First-principles data

Calculations on HfZrS2Se2 (No. 8) (uniaxially strained by +3% along [010], zero transverse strain) with HSE06+D3 yield a computed direct band gap of 1.541 eV, an energy relative to the unstrained structure of 8.115 meV atom⁻¹ and a uniaxial normal stress (compression negative) of 3.562 GPa. With DD-r2SCANH, we obtain for Al3P2As (Imm2) (at 2 GPa) a computed direct band gap of 2.458 eV. Calculations on SrTiIrGa (No. 216) with LC-ωPBE yield a computed direct band gap of 6.045 eV. With HSE06 hybrid DFT, we obtain for CdAg2TiS4 (No. 82) (using the MgAg2TiS4 cell parameters) a computed direct band gap of 2.540 eV. With TM, we obtain for FrCu3S2 (P-3m1) a computed direct band gap of 1.508 eV. Calculations on Sc3AsS2Se4 (No. 8) with HSE06+D3(BJ) yield a computed direct band gap of 1.557 eV. With r2SCAN meta-GGA, we obtain for CaPtSe6 (No. 2) a computed direct band gap of 1.022 eV. Calculations on copper(I) dicyanamide (No. 63) (+2% biaxial strain parallel to (001)) with B3LYP yield a computed direct band gap of 4.549 eV. With r2SCAN meta-GGA, we obtain for In2GaAlP4 (No. 38) a computed direct band gap of 1.511 eV. Calculations on Al4P2AsSb (No. 160) (at a pressure of 4 GPa) with DFT-LDA (remark: doubtful: the gap is so narrow that the bands may be crossed or inverted) yield a computed direct band gap of 0.698 eV. With HSE06 hybrid DFT, we obtain for Cu2O (Pn-3m) (+4.5% shear strain between [110] and [001]) a computed direct band gap of 1.912 eV, an energy relative to the unstrained structure of 1.088 meV atom⁻¹ and a shear component of the stress tensor of 0.601 GPa. Experimentally, unstrained Cu2O (Pn-3m) has a band gap of 2.1 eV (direct). Calculations on AgCuCdGeS4 (I-4) (on the lattice of AgCuCdSiS4) with HSE06 hybrid DFT yield a computed direct band gap of 1.614 eV. Calculations on YInAl2N4 (No. 82) (+3% biaxial strain parallel to (001)) with DFT-LDA yield a computed direct band gap of 1.889 eV. With DFT (PBEsol), we obtain for BaSrCdAs2 (Cmc21) (on the lattice of BaSrMgAs2) a computed direct band gap of 0.568 eV. With HSE06 hybrid DFT, we obtain for MgLaCuP2 (No. 156) (using the MgYCuP2 cell parameters) a computed direct band gap of 1.676 eV. Calculations on ZnHg3Se4 (No. 38) with HSE12s yield a computed direct band gap of 0.410 eV. Calculations on Mg4ZnS5 (No. 87) with DFT (PBEsol) yield a computed direct band gap of 2.142 eV. Calculations on Cs2KNaOI2 (Immm) (+2.4% biaxial strain in the (001) plane, other dimensions held) with B3LYP+SOC yield a computed direct band gap of 3.028 eV. With SCAN+rVV10, we obtain for SrPb2Te3 (No. 164) a computed direct band gap of 1.379 eV. With HISS+SOC, we obtain for Pb2HfTiO6 (No. 44) a computed direct band gap of 3.799 eV, a hole eff. mass (directional harmonic avg.) of 1.156 m_e, a GH of 59.75 GPa, an E_Hill of 155.4 GPa, a Poisson's ratio (Hill) of 0.301 and an aggregate compressional wave velocity VP of 4.881 km/s. Calculations on cesium tetrahydroaluminate (No. 216) with HSE06 hybrid DFT yield a computed direct band gap of 5.766 eV, a GH of 4.42 GPa, an E_Hill of 11.01 GPa, a single-crystal elastic constant C11 of 15.75 GPa, a single-crystal elastic constant C12 of 2.93 GPa and a single-crystal elastic constant C44 of 3.43 GPa. With HSE06 hybrid DFT, we obtain for RbScS2 (No. 166) (using the RbYS2 cell parameters) a computed direct band gap of 3.569 eV. Calculations on GaAl6As7 (R3m) with r2SCAN meta-GGA yield a computed direct band gap of 1.812 eV. Calculations on cadmium aluminum oxide (No. 111) with HSE06 hybrid DFT yield a computed direct band gap of 4.206 eV. With DFT (PBEsol), we obtain for BaCaS2 (No. 166) a computed direct band gap of 2.365 eV. Calculations on Ga5C3N (No. 186) with HISS yield a computed direct band gap of 1.872 eV. With TPSSh, we obtain for aluminium telluride (No. 9) (at a pressure of 1.5 GPa) a computed direct band gap of 2.125 eV. As measured, Al2Te3 (wurtzite, P63mc) at ambient pressure has an optical gap of 2.2 eV (300 K). Calculations on rock-salt magnesium selenide (No. 225) (-3% uniaxial strain parallel to [111]) with DD-r2SCANH yield a computed direct band gap of 4.205 eV. When unstrained MgSe (zincblende, F-43m) is measured, the band gap is 4.0 eV. With r2SCAN+rVV10, we obtain for CdZn4Se5 (No. 119) (using the MgZn4Se5 cell parameters) a computed direct band gap of 1.667 eV. Measurements on Cd0.2Zn0.8Se (alloy, zincblende, F-43m) find a band gap of 2.37 eV (film, 300 K, spectroscopic ellipsometry). With DD-r2SCANH, we obtain for α-germanium monoselenide (No. 62) (-1.5% (001) biaxial strain, out-of-plane dimension fixed) a computed direct band gap of 1.279 eV. Measurements on unstrained GeSe (Pnma) find a smallest direct gap of 1.15 eV (single crystal, room-temperature absorption). With r2SCAN meta-GGA, we obtain for hexagonal Y2O2S (P-3m1) a computed direct band gap of 3.779 eV. With HSE06 hybrid DFT, we obtain for CaHgZnS3 (P3m1) a computed direct band gap of 1.637 eV.